Simulation summary

monoclinic Ti<sub>8</sub>ZnPt<sub>3</sub> in C2/m / SOGGA / volume: 15.4 Å³/atom
L12 TiPd<sub>3</sub>, ε = +3% along [111], all other strain components zero / MEAM (force field) / lowest optical phonon at the zone centre (negative if imaginary): 118.1 cm⁻¹
MgZnGeS4 in I-4, -1.2% uniaxial strain along [110] / PBEsol / lowest optical phonon at the zone centre (negative if imaginary): 100.1 cm⁻¹ / mean electronic relative permittivity: 5.838 / long-wavelength refractive index (mean over directions): 2.416
orthorhombic ZrTa<sub>3</sub>Si<sub>2</sub>Ge<sub>2</sub>Te<sub>4</sub> in Fmm2 / HSE12s / calculated band gap: 0.00 eV
tetragonal Sr<sub>3</sub>PbS<sub>4</sub> in P4/mmm / LDA / energy of formation: -1.90 eV/atom
trigonal ordered Mg<sub>0.375</sub>Hg<sub>0.625</sub>S<sub>0.75</sub>Se<sub>0.25</sub> in P3m1 / r2SCAN (remark: doubtful: the gap is so narrow that the bands may be crossed or inverted) / calculated band gap: 0.11 eV
tetragonal Al<sub>2</sub>Se<sub>5</sub> in I4/m, (001) plane strained biaxially by +1% / r2SCAN / strain normal to the (001) plane: -0.296 %
rhombohedral LaBiO<sub>3</sub> in R-3 / PET-OMat-S (machine-learned potential) / volume: 17.7 Å³/atom
SnS in P3m1, +1.5% biaxial strain in the (0001) plane, other dimensions held / B3LYP / calculated smallest direct gap: 2.240 eV; vs experiment: unstrained SnS (orthorhombic layered Pmcn, Pnma): smallest direct gap 1.29 eV (300 K, polarised photoluminescence)
Sn4Se3S in Cm / HSE06 / calculated smallest direct gap: 1.541 eV; vs experiment: Sn4Se3S (alloy, Pnma): band gap 0.94 eV (300 K)
tetragonal ordered Sn<sub>0.5</sub>Ge<sub>0.5</sub>Se<sub>2</sub> in I-4 / PBEsol (remark: without LO-TO splitting) / top optical phonon: 278 cm-1
trigonal Al<sub>3</sub>BN<sub>2</sub>P<sub>2</sub> in P3m1 / HISS / volume: 12.9 Å³/atom